Formula	Symmetry	System	Method	Remark	Result	observed
Nb6PtAu	Pm-3	-0.8% biaxial strain in the (001) plane	DFT (r2SCAN)	-	calculated bandgap energy 0.00 eV	-
rhombohedral SnCu	R-3m	-	DFT (PBE)	-	average volume per atom 19.2 Å³ per atom	SnCu (P63/mmc): volume = 19.33 Å³/atom (diffraction)
trigonal Cd2MgS3	P3m1	biaxially strained by +3.6% in the (0001) plane	GLLB-SC	-	CBM effective mass 0.21 m₀	-
orthorhombic BiSbO4	Cmmm	+2.4% strain along [001], no Poisson relaxation	DFT (PBE)	without LO-TO splitting	highest Γ-point phonon frequency 639 cm^-1	unstrained BiSbO4 (C2/c): highest zone-centre phonon = 783 cm⁻¹ (powder, Raman)
rhombohedral SrZrO3	R3m	-	SevenNet-l3i5+D3(BJ) (machine-learned potential)	-	total energy with respect to the Pm-3m structure -3.68 meV/atom	-
orthorhombic SnSi2	Imma	-	DFT (PBE)	-	unit-cell parameter a 4.069 angstrom; b 12.44 angstrom; c 5.875 angstrom; crystal density 3.905 g/cm^3; average nearest-neighbor distance 2.452 angstrom; shortest Sn–X distance (X in the first shell) 2.619 angstrom	-
trigonal GaAlN2	P3m1	biaxially strained by +4.5% in the (0001) plane	DFT (PBE)	-	harmonic average of the effective mass of holes over crystal directions 0.539 m₀	-
trigonal CoAg3Cu2Sn6	P-3m1	-	MACE-MPA-0 (machine-learned potential)	-	E_f 0.03 eV per atom	-